First-principles data

Calculations on K2NiF4-type Sr2RuO4 with r²SCAN yield a cohesive energy (Ec) of 5.39 eV per atom. Calculations on B2 CsCl with r2SCAN0 yield an orientation-averaged shear modulus G of 11.0 GPa, an isotropic Young's modulus of 27.7 GPa, an isotropic transverse contraction ratio of 0.254, an elastic stiffness coefficient c11 of 38.0 GPa, an elastic stiffness coefficient c12 of 9.1 GPa and an elastic stiffness coefficient c13 of 9.1 GPa. In the lab, it shows a shear modulus of 10 GPa, a Young's modulus of 25 GPa (cubic, 293 K, polycrystal average from single-crystal data), a Poisson's ratio of 0.264 (isotropic value compiled from measured elastic data), a C11 of 36.4 GPa (cesium chloride) and a C12 of 9.2 GPa (CsCl structure, single crystal, 298 K, adiabatic, ultrasonic).